PBEsol+SOC predicts that tetragonal Ni₇Al [I4/mmm, tetragonal] (-1.5% (100) biaxial strain) has a magnetization M of 0.3 μB per atom.
DFT (r2SCAN) predicts that MnCuZn6 [P4/mmm] (+2% biaxial strain in the (001) plane, other dimensions held) has a magnetization M of 0.4 μB per atom.
LDA+SOC gives MnGaAl2 [I4/mmm] a magnetization M of 0.4 μB per atom.
PBEsol+SOC gives tetragonal TiV₂Mn₃ [P4/mmm, tetragonal] (remark: doubtful) a magnetization M of 0.1 μB per atom.
AM05+U predicts that trigonal AcCuSeO₆ [P312, trigonal] (lattice fixed to that of AcCuTeO₆) has a magnetization M of 0.2 μB per atom.
SCAN gives tetragonal CrW₃Sb₈ [P422, tetragonal] (remark: not the ground state) a magnetization M of 0.3 μB per atom.
MS0 gives tetragonal CaGd₂InS [P4/mmm, tetragonal] (remark: not the ground state) a magnetization M of 3.0 μB per atom.
DFT (PBEsol) predicts that monoclinic Ni₂MnCu [C2/c, monoclinic] (remark: not the ground state) has a magnetization M of 1.1 μB per atom.
DFT (PBEsol) predicts that tetragonal Cu₂Co₂PtNi [P4/mmm, tetragonal] (+1% (001) biaxial strain) has a magnetization M of 0.7 μB per atom.
hybrid DFT (HSE06) predicts that trigonal InGeCrF₆ [P3, trigonal] ([11-20] axis strained uniaxially by +1.5%) has a magnetization M of 0.3 μB per atom.
DFT (r2SCAN) predicts that AuBe5-type ZrNi₅ has a magnetization M of 0.3 μB per atom.
DFT (r2SCAN) gives orthorhombic VPd₂ [Cmcm, orthorhombic] a magnetization M of 0.3 μB per atom.
HSEsol predicts that vanadium(IV) oxide(R) has a magnetization M of 0.3 μB per atom.
DFT (r2SCAN) gives trigonal TaCrSiC₃ [P3m1, trigonal] a magnetization M of 0.4 μB per atom.
DFT (PBEsol) gives tetragonal NbAl₂Mn₃ [P4/mmm, tetragonal] (lattice fixed to that of HfAl₂Mn₃) (remark: doubtful: it relaxed to a cell whose proportions differ from the given one's by over 8%) a magnetization M of 0.6 μB per atom.
DFT (PBEsol) gives rhombohedral CaMnF₆ [R-3m, rhombohedral] (lattice fixed to that of SrMnF₆) a magnetization M of 0.4 μB per atom.
As measured, FeAu3 (alloy, Fm-3m) has a saturation moment per atom of 0.725 μB. hybrid DFT (HSE06) predicts that FeAu3 [Pmmn] has a magnetization M of 0.9 μB per atom.
vdW-DF-cx predicts that monoclinic MoTeS₄ [P2/m, monoclinic] has a magnetization M of 0.2 μB per atom.
r²SCAN+SOC predicts that cubic manganese fluorotitanate [Fm-3m, cubic] has a magnetization M of 0.6 μB per atom.
DFT (r2SCAN) predicts that orthorhombic ferric niobate [Pnc2, orthorhombic] (lattice fixed to that of ScNbO₄) has a magnetization M of 0.8 μB per atom.
DFT (r2SCAN) predicts that PbRuTeO6 [P312] (+2% biaxial strain in the (0001) plane) has a magnetization M of 0.2 μB per atom.
hybrid DFT (HSE06) predicts that orthorhombic MgVO₃ [Cmcm, orthorhombic] ([001] axis strained uniaxially by -3%) has a magnetization M of 0.2 μB per atom.
DFT-LDA gives trigonal ZrMn₂O₆ [P-31m, trigonal] (under an applied pressure of 2.5 GPa) (remark: not the ground state) a magnetization M of 0.7 μB per atom.
hybrid DFT (HSE06) predicts that tetragonal Sc₄RhIn [P4/mmm, tetragonal] has a magnetization M of 0.4 μB per atom.